First-principles data

MACE-MPA-0 (machine-learned potential) predicts that orthorhombic PdNiGeSi (Pmm2) has a volume of 13.8 Å³ per atom. PET-MAD-S 1.6 (machine-learned potential) gives trigonal Al$_{2}$AsSb (P3m1) a volume of 26.2 Å³ per atom. DFT (PBE) gives tetragonal Sc$_{2}$AlN$_{3}$ (I4/mmm) a volume of 10.6 Å³ per atom. DFT (PBEsol) predicts that monoclinic Cd$_{5}$HgSe$_{3}$Te$_{3}$ (Cm) has a volume of 31.0 Å³ per atom. SevenNet-l3i5 (machine-learned potential) predicts that orthorhombic WMoN$_{2}$ (Imm2) has a volume of 10.4 Å³ per atom. MACE-MPA-0 (machine-learned potential) predicts that MgNiH3 (Pm-3m) has a volume of 7.4 Å³ per atom. DFT (PBEsol) gives Li3NbS4 (P-43m) a volume of 27.5 Å³ per atom. DFT-LDA gives beta-gallium(II) selenide a volume of 23.6 Å³ per atom. In the lab, GaSe (P63/mmc) shows a volume of 24.24 Å³/atom (diffraction). DFT (PBE) predicts that monoclinic Pd$_{2}$Ni$_{3}$ (C2/m) has a volume of 12.8 Å³ per atom. PBEsol+U predicts that TiHfTaNbO8 (P-1) (remark: doubtful) has a volume of 11.8 Å³ per atom. SevenNet-l3i5 (machine-learned potential) predicts that tetragonal Sr$_{2}$TiRuO$_{6}$ (P4/mmm) has a volume of 12.4 Å³ per atom. DFT (PBE) gives rhombohedral ScGaO$_{3}$ (R3c) a volume of 11.0 Å³ per atom. DFT (PBE) predicts that Mn3Cu2AuSn2 (Pm) has a volume of 15.8 Å³ per atom. DFT (PBEsol) predicts that tetragonal Mg$_{4}$SiGe (P4/mmm) has a volume of 21.2 Å³ per atom. DFT (PBEsol) predicts that monoclinic PdSeS (P2$_{1}$/c) has a volume of 19.7 Å³ per atom. MACE-MPA-0 (machine-learned potential) predicts that monoclinic FeCo$_{2}$Pd$_{5}$ (Pm) has a volume of 14.1 Å³ per atom. PET-OMat-S (machine-learned potential) predicts that cubic Al$_{3}$GaN$_{4}$ (P$\bar{4}$3m) has a volume of 10.9 Å³ per atom. PET-MAD-S 1.6 (machine-learned potential) gives BaSrBi (I4/mmm) a volume of 41.4 Å³ per atom. PET-OMAD-S (machine-learned potential) gives Ti6TaNbSi8 (Cmmm) a volume of 14.6 Å³ per atom. PET-OMat-S (machine-learned potential) gives orthorhombic CoNiB (Ima2) a volume of 8.7 Å³ per atom. PBE+D3(BJ) gives monoclinic Bi$_{3}$SbSeTe$_{5}$ (Pm) a volume of 32.2 Å³ per atom. DFT (PBE) predicts that monoclinic InAlSb$_{2}$ (Cm) has a volume of 26.0 Å³ per atom. DFT (PBEsol) predicts that monoclinic Pd$_{4}$Si$_{3}$Ge (Pm) has a volume of 14.9 Å³ per atom. DFT (PBEsol) predicts that rutile CrO2 (P42/mnm) has a volume of 9.3 Å³ per atom. Experiment gives CrO2 (P42/mnm) a volume of 9.50 Å³/atom (diffraction). DFT (PBE) predicts that tetragonal lead titanium oxide (remark: doubtful: it relaxed to a cell whose proportions differ from the given one's by over 8%) has a volume of 14.1 Å³ per atom. In experiments on it, the volume is 12.62 Å³/atom (298 K, diffraction). PBE+D3(BJ) predicts that Sb2SeTe2 (R3m) has a volume of 29.5 Å³ per atom. Experiment gives Sb2SeTe2 (R-3m) a volume of 30.32 Å³/atom (302 K, diffraction). PET-OMAD-S (machine-learned potential) gives orthorhombic HfPtSi (Pnma) a volume of 15.8 Å³ per atom. As measured, it has a volume of 15.91 Å³/atom (diffraction). MACE-MPA-0 (machine-learned potential) gives corundum-type indium sesquioxide a volume of 13.2 Å³ per atom. In the lab, it shows a volume of 12.61 Å³/atom (diffraction). DFT (PBE) predicts that rhombohedral Al$_{2}$PSb (R3m) has a volume of 25.3 Å³ per atom. PET-MAD-S 1.6 (machine-learned potential) gives Ru2Pt (Immm) a volume of 14.0 Å³ per atom. DFT (PBE) gives rock-salt barium monoxide (Fm$\bar{3}$m) a volume of 22.1 Å³ per atom. DFT (PBEsol) predicts that orthorhombic Mg$_{2}$InSn (Cmmm) has a volume of 23.1 Å³ per atom.